At the rVV10 level, Mg$_\text{Ta}$ (site 1 of 2) in 6R-tantalum(IV) selenide (1/8 substitution) (remark: doubtful: the cells may differ in a second way, such as a distortion that only some of them made, so their differences needn't come from the stated change) shows an average DOS within approximately ±0.4 eV of the Fermi level of 0.483 states/eV per atom.

According to PBEsol, Co$_\text{Ru}$ (site 4 of 9) in Ru$_{9}$Ir$_{5}$ (space group P3m1, #156) (x_Co = 3.7%) has an average DOS within approximately ±0.4 eV of the Fermi level of 0.903 states/eV per atom, a spin polarisation near the Fermi level of -0.19 % and a largest local magnetic moment (spin contribution) of 0.409 μ_B.

At the PBEsol level, a neutral He interstitial in LaSnBi2 (space group P4/mmm) (32-atom cell) shows an average DOS within approximately ±0.4 eV of the Fermi level of 0.596 states/eV per atom.

At the HSE06 level, the (100) surface of Y2Se2Te (space group Immm) (8.4 Å film) shows an ionisation energy of 5.03 eV.

At the MACE-MPA-0 (machine-learned potential) level, Ge$_\text{As}$ (next to 2 Al and 2 Ga) in Ga$_{5}$Al$_{3}$As$_{2}$Sb$_{6}$ (space group Pm, #6) (1/4 substitution) shows a ΔE$_{sub}$ of 0.99 eV.

At the HISS level, Ga$_\text{Si}$ (site 3 of 5) in Si$_{5}$C (space group P2/m, #10) (1/20 substitution) shows an average DOS within approximately ±0.4 eV of the Fermi level of 0.083 states/eV per atom.

At the BEEF-vdW level, the (001) surface plane of ScCu$_{2}$Si (space group Cmcm, #63) (d$_{slab}$ = 12.6 Å) shows a theoretical electronic band gap of 0.00 eV.

At the PBEsol level, Pb$_\text{Al}$ (site 2 of 2) in MgZr$_{12}$Al$_{3}$ (space group P4/mmm, #123) (1/6 substitution) shows an average DOS within approximately ±0.4 eV of the Fermi level of 0.927 states/eV per atom.

According to r2SCAN, spinel Sc$_{2}$MnS$_{4}$ (remark: not the ground state) has a theoretical maximum gap around the Fermi energy of 1.093 eV and a theoretical energy gap between occupied and unoccupied states of 1.093 eV.

According to PBEsol, Sn$_\text{Hf}$ (q = 0) (site 2 of 2) in Hf$_{2}$TiSnS$_{8}$ (space group P3m1, #156) (36-atom cell, chemical potentials of the pure elements) (remark: doubtful: it includes the strain energy of another functional's geometry) has an E$_{form}$ of 4.59 eV.

According to SG4, the (010) surface plane of Zr$_{2}$Ti$_{3}$RuN$_{6}$ (space group C2/m, #12) (d$_{slab}$ = 4.6 Å) has a theoretical electronic band gap of 0.00 eV.

According to r2SCAN+D3(BJ), Hg$_\text{In}$ in InGa$_{3}$Al$_{2}$As$_{6}$ (space group P1, #1) (1/4 substitution) (remark: doubtful) has a ΔE$_{sub}$ of 1.54 eV.

At the MACE-MPA-0 (machine-learned potential) level, the (100) surface plane of BaVNiAs$_{2}$ (space group I$\bar{4}$m2, #119) (d$_{slab}$ = 7.9 Å) shows a surface energy σ of 0.91 J m⁻².

According to WC, the (100) surface plane of RhPt$_{3}$ (space group I4/mmm, #139) (d$_{slab}$ = 5.8 Å) (remark: doubtful: it includes the strain energy of another functional's geometry) has a surface energy σ of 2.50 J m⁻².

According to r2SCAN, Ni$_\text{Cu}$ in L12 Pd$_{3}$Cu (1/8 substitution) has a lattice parameter a of 3.834 Å, a ⟨d⟩ from the doped site to its 12 NNs of 2.702 Å and a per-atom volume change ΔV/V$_{0}$ of -0.275 %.

At the PBEsol level, the (100) surface plane of BaMgAg (space group I4/mmm, #139) (d$_{slab}$ = 11.8 Å) shows an average DOS within approximately ±0.2 eV of the Fermi level of 0.715 states/eV per atom.

According to B3PW91, RbMgAuTe2 (space group Cmme) has a theoretical electronic band gap of 3.27 eV.

At the vdW-DF2 level, Cd$_\text{In}$ in wolframite indium orthoniobate (1/4 substitution) (remark: doubtful: it includes the strain energy of another functional's geometry) shows a ΔE$_{sub}$ of 2.04 eV.

At the vdW-DF3-opt1 level, Sc substituting for La in SrLa2O4 (space group Fd-3m) (1 in 8) shows a ΔE$_{sub}$ of -0.27 eV.

According to r2SCAN+D3(BJ), V$_\text{Lu}$ (q = 0) in a sheet of LuScS$_{2}$Br$_{2}$ (36-atom cell, chemical potentials of the pure elements) (remark: doubtful: it includes the strain energy of another functional's geometry) has an E$_{form}$ of 10.39 eV.

According to SCAN+rVV10, Ir$_\text{V}$ in trirutile WV$_{2}$O$_{6}$ (1/8 substitution) has an average DOS within approximately ±0.4 eV of the Fermi level of 0.243 states/eV per atom, a spin polarisation near the Fermi level of 96.31 %, a net μ$_{spin}$ per cell of 14 μ_B and a largest local magnetic moment (spin contribution) of 1.823 μ_B.

According to r2SCAN, the (100) surface plane of Fe$_{2}$NiAs (space group I4/mmm, #139) (d$_{slab}$ = 5.2 Å) has a magnetic moment per atom of 1.59 μB/atom.

At the r2SCAN level, the (11-20) surface of TaNiSi (space group R-3m) (5.8 Å film) shows an average distance from each atom to its closest neighbor of 2.348 Å, a z$_{max}$ − z$_{min}$ of the slab's atomic positions of 3.865 Å and a smallest interatomic separation of 2.271 Å.

According to r2SCAN, S$_\text{O}$ (site 3 of 5) in Lu$_{2}$TiSiO$_{7}$ (space group Cm, #8) (1/21 substitution) has a lattice parameter a of 6.916 Å, a lattice parameter b of 8.828 Å, a c of 5.004 Å, a ⟨d⟩ from the doped site to its 2 NNs of 2.228 Å and a per-atom volume change ΔV/V$_{0}$ of 1.397 %.

In the lab, MnAl (L1_0, P4/mmm) shows a magnetic anisotropy constant of 1.7 MJ/m³ (298 K). In the lab, MnAl (τ, P4/mmm) shows an ordered moment of 1.94 μB (for Mn). At the LDA level, manganese aluminum (MnAl) (space group Pm$\bar{3}$m, #221) shows an average DOS within approximately ±0.4 eV of the Fermi level of 1.014 states/eV per atom, a spin polarisation near the Fermi level of -75.51 %, a largest local magnetic moment (spin contribution) of 1.697 μ_B, a MAE (positive for easy axis) of 0.000 meV atom⁻¹, a magnetocrystalline anisotropy constant K (K > 0 for an easy axis) of 0.000 MJ/m³ and an orbital contribution to the magnetic moment of the most magnetic element of 0.054 μ_B.

At the LDA level, Ag2Ga2SSe3 (space group C2) shows a directionally averaged hole effective mass (harmonic mean) of 0.138 mₑ.

At the N12 level, In$_\text{La}$ (q = 0) (next to 3 Ge and 4 In) in La$_{2}$InGe (space group Amm2, #38) (28-atom host supercell) shows an average DOS within approximately ±0.4 eV of the Fermi level of 0.947 states/eV per atom.

According to r2SCAN, Ar$_\text{i}$ (q = 0) in Au$_{7}$Ag$_{2}$ (space group P$\bar{3}$1m, #162) (gold-rich, 27 atoms/cell) has an E$_{form}$ of 8.47 eV.

According to HSE06, the (100) surface plane of RhPd$_{2}$Cu$_{5}$ (space group I4/mmm, #139) (d$_{slab}$ = 5.7 Å) has an average DOS within approximately ±0.2 eV of the Fermi level of 0.348 states/eV per atom.

According to optB88-vdW, a neutral Rh-on-Cu antisite in ScRhCu2 (space group P4/mmm) (32-atom cell) has an average DOS within approximately ±0.4 eV of the Fermi level of 0.183 states/eV per atom.

In the lab, Zr2Co (I4/mcm) shows a bulk modulus of 100 GPa (tetragonal CuAl2-type, 303 K, high-pressure synchrotron XRD). According to r2SCAN, Zr$_{2}$Co (space group I4/mcm, #140) has a bulk modulus B of 122 GPa.

According to vdW-DF3-opt2, the (100) surface plane of Rb$_{2}$NaHgF$_{6}$ (space group I4/m, #87) (d$_{slab}$ = 12.3 Å) (remark: doubtful: it includes the strain energy of another functional's geometry) has a surface energy σ of 0.42 J m⁻².